In3Ni2 (space group P-3m1) by PBE → V/N 18.3 Å³/atom; vs experiment: volume = 17.65 Å³/atom (diffraction)